Calculated properties

Experiment gives Ba4Ag3Ge20 (Pm-3n) a = 10.84 Å (diffraction). At the optB88-vdW level, cubic Ba<sub>4</sub>Ag<sub>3</sub>Ge<sub>20</sub> (Pm-3n) shows a lattice parameter a of 10.972 angstrom.
In experiments on Zn2SiO4 (R-3), the formation enthalpy is -1645 kJ/mol (willemite, 298 K). According to revPBE+D3, rhombohedral zinc orthosilicate (R-3) has a formation enthalpy of -1.94 eV/atom.
Measurements on Na2ZnGe2Se6 (tetragonal) find a band gap of 2.36 eV. At the r2SCANh level, tetragonal Na<sub>2</sub>ZnGe<sub>2</sub>Se<sub>6</sub> (I4/mcm) (geometry from r2SCAN plus rVV10 nonlocal correlation) shows a computed energy gap of 2.22 eV.
As measured, MgWO4 (P2/c) has a static permittivity of 18 (298 K, eps22 component, 5-500 kHz). At the DFT (LDA) level, wolframite-type MgWO4 (P2/c) shows a static dielectric constant of 13.3.